Calculated properties

According to PBEsol, a neutral O vacancy (4-fold site) in Ba2LaNbO6 in C2/m (40-atom cell) (remark: doubtful: the moment doesn't fit the electron count, so bands are partly filled on this k-mesh) has a net μ_spin per cell of 0.789 μ_B and a maximum atom-resolved spin moment of 0.048 μ_B. In the lab, KHgSb (P63/mmc) shows a band gap of 0.2 eV (roughly, an indirect gap, at 10 K, by angle-resolved photoemission, on a single crystal). At the HSE06 level, KHgSb (11-20) in No. 194 (9.6 Å thick film) shows a calculated bandgap energy of 1.42 eV. At the r2SCAN+D3(BJ)-ATM level, a neutral vacancy on the oxygen sublattice (next to 4 Ti) in Hf3Ti3N4O6 in No. 38 (supercell size: 48 atoms, reference: pure elements) (remark: doubtful: it includes the strain energy of another functional's geometry) shows a defect formation enthalpy ΔH_f of 5.42 eV. At the vdW-DF-cx level, neutral yttrium on the lithium site in LiYAgP2 in No. 10 (supercell size: 30 atoms, reference: pure elements) (remark: doubtful: it includes the strain energy of another functional's geometry) shows a defect formation enthalpy ΔH_f of 0.62 eV. At the r2SCAN+D3(BJ) level, VS2O8 in No. 146 shows a maximum atom-resolved spin moment of 1.073 μ_B. According to LDA, a 2D sheet of MgSn3O4 in No. 107 (1L) (remark: doubtful) has a VBM depth below vacuum of 5.55 eV. At the PET-OMat-S (machine-learned potential) level, the (11-20) surface of SnGe in P63mc (8.6 Å film, hydrogen-capped) shows a surface formation energy with respect to the bulk and H2 molecules of 0.344 J/m². According to SevenNet-0 (machine-learned potential), YSc3O6 in R3 has a formation energy from the elements of -3.51 eV atom⁻¹. According to PBEsol, GaAl4As5 (100) in No. 44 (8.0 Å thick film) has an avg. NN distance r_NN of 2.441 Å, a slab thickness between the outermost nuclei of 6.547 Å and a shortest nearest-neighbor distance of 2.429 Å. According to PBEsol+D3, the (0001) surface of β-Ge3N4 in P63/m (6.2 Å film) has an electron affinity (EA) of 4.91 eV. In experiments on VMn2Al (Fm-3m), the saturation moment per atom is 0.5 μB (L2_1 Heusler). At the PBE level, Heusler VMn2Al in Fm-3m (remark: doubtful) shows a total magnetic moment per atom of 0.50 μB per atom. According to PBEsol, a neutral vacancy on the magnesium sublattice in Mg2HgSeTe2 in No. 119 (30-atom supercell, +2.4% in-plane biaxial strain, (001)-oriented in the ordered crystal's frame, pure-element reservoirs) has a defect formation enthalpy ΔH_f of 3.82 eV.